Calculated properties

| formula | symmetry | case | theory | remark | result | experimental value |
|---|---|---|---|---|---|---|
| In3Ga2AlP6 | Pm | - | DFT-LDA | - | calculated largest gap near EF 0.954 eV; calculated HOMO-LUMO gap 0.954 eV | - |
| GaRuF6 | R-3 | neutral Ga-on-Ru antisite (GaRu), supercell of 32 atoms | HLE16 | doubtful | calculated largest gap near EF 0.669 eV | - |
| TiHf3S2Se6 | C2/m | - | HSE06+D3(BJ) | - | calculated largest gap near EF 0.803 eV; calculated HOMO-LUMO gap 0.803 eV | - |
| Ga2In3Sc3N8 | Cm | neutral In-on-Ga antisite (InGa) (6-fold site), supercell of 48 atoms | DD-RSH-CAM | - | calculated largest gap near EF 2.388 eV; calculated HOMO-LUMO gap 2.388 eV | - |
| AlBi2ScO6 | P21/c | Pb substituting for Bi (PbBi), 1-in-8 replacement | HISS | - | calculated largest gap near EF 2.809 eV; calculated HOMO-LUMO gap 1.262 eV; net spin magnetic moment per cell 1 μB; maximum atom-resolved spin moment 0.208 μB | - |
| Li2K2SSe | P4mm | neutral Li monovacancy (VLi), supercell of 24 atoms | GGA-PBEsol | - | calculated largest gap near EF 2.762 eV; calculated HOMO-LUMO gap 0.000 eV | - |
| Pt3Se4Te2 | - | Bi substituting for Pt (next to 3 Se and 3 Te) in a sheet, 1 in 9 | HSE | - | calculated largest gap near EF 0.744 eV; net spin magnetic moment per cell 1 μB; maximum atom-resolved spin moment 0.114 μB | - |
| TaLaSr2O6 | P21/c | Ba substituting for La (BaLa), 1-in-4 replacement | HSE | - | calculated largest gap near EF 4.723 eV; calculated HOMO-LUMO gap 0.345 eV; net spin magnetic moment per cell 1 μB; maximum atom-resolved spin moment 0.257 μB | - |
| Sc4YN5 | C2/m | neutral Y-on-Sc antisite (YSc) (site 2 of 2), supercell of 30 atoms | PBE0 | - | calculated largest gap near EF 1.653 eV; calculated HOMO-LUMO gap 1.653 eV | - |
| TiCa6O8 | Fm-3m | neutral O monovacancy (VO) (6-fold site), supercell of 30 atoms | revPBE0 | - | calculated largest gap near EF 3.249 eV; calculated HOMO-LUMO gap 2.278 eV | - |
| alpha-zinc orthovanadate | - | Fe substituting for vanadium (Fe_V), 1-in-4 replacement | HSE | - | calculated largest gap near EF 2.270 eV; calculated HOMO-LUMO gap 2.270 eV; net spin magnetic moment per cell 3 μB; maximum atom-resolved spin moment 2.378 μB | undoped Zn3V2O8 (Cmce): band gap 2.96 eV (powder, UV-vis absorption edge with integrating sphere) |
| Cu2Ti3O8 | C2/m | neutral Li interstitial, 26-atom cell | M08-SO | not the ground state; doubtful | calculated largest gap near EF 4.257 eV; calculated HOMO-LUMO gap 4.257 eV | - |
| MgS | Pmmn | Bi substituting for Mg (site 2 of 2), 1 in 24 | HSE | - | calculated largest gap near EF 1.339 eV; calculated HOMO-LUMO gap 1.339 eV; net spin magnetic moment per cell 1 μB | - |
| zinc telluride | P6422 | S substituting for Te (STe), 1-in-12 replacement | GGA-PBEsol | - | calculated largest gap near EF 0.420 eV; calculated HOMO-LUMO gap 0.420 eV | undoped ZnTe (cubic, F-43m): band gap 2.26 eV (300 K) |
| baddeleyite titania | - | Lu substituting for Ti (LuTi), 1-in-8 replacement | HSE | - | calculated largest gap near EF 3.627 eV; calculated HOMO-LUMO gap 0.000 eV | undoped TiO2 (phase not stated): band gap 3.2 eV (bulk) |
| ZnSrOTe | P63mc | neutral Zn-on-Sr antisite (ZnSr), supercell of 32 atoms | GW (G₀W₀@PBEsol) | - | calculated largest gap near EF 2.415 eV; calculated HOMO-LUMO gap 2.415 eV | - |
| ordered Cd0.6Zn0.4S | Imm2 | neutral Cd monovacancy (VCd) (site 1 of 2), supercell of 30 atoms | r²SCAN | - | calculated largest gap near EF 1.910 eV; calculated HOMO-LUMO gap 0.000 eV | - |
| ordered Cd0.75Zn0.25S | Pm | neutral Cu at an interstitial site (Cu_i), supercell of 32 atoms | HLE16 | - | calculated largest gap near EF 2.369 eV; calculated HOMO-LUMO gap 0.000 eV | - |
| Li2TaNbO6 | Pmm2 | neutral O vacancy (next to 2 Li, 1 Nb and 1 Ta), 40-atom cell | r²SCAN | doubtful: the moment doesn't fit the electron count, so bands are partly filled on this k-mesh | calculated largest gap near EF 2.274 eV; calculated HOMO-LUMO gap 0.000 eV | - |
| RbK2SbBr6 | R3 | I substituting for Br (site 2 of 2), 1 in 18 | HISS | - | calculated largest gap near EF 4.088 eV; calculated HOMO-LUMO gap 4.088 eV | - |
| lead(II,IV) oxide | Pbam | - | vdW-DF3-opt1 | - | calculated largest gap near EF 1.059 eV; calculated HOMO-LUMO gap 1.059 eV | Pb3O4 (red lead, P42/mbc): band gap 2.25 eV |
| chromium sulfide chloride | Pmmn | neutral S self-interstitial (S_i), supercell of 24 atoms | MS-B86bl | - | calculated largest gap near EF 0.974 eV; calculated HOMO-LUMO gap 0.974 eV | - |
| AcLi2BS4 | I-42m | La substituting for Ac (LaAc), 1-in-4 replacement | r²SCAN | - | calculated largest gap near EF 2.190 eV; calculated HOMO-LUMO gap 2.190 eV | - |
| Ni2SiO4 | Fd-3m | - | PBEsol+U+SOC | - | calculated largest gap near EF 2.979 eV; calculated HOMO-LUMO gap 2.979 eV | - |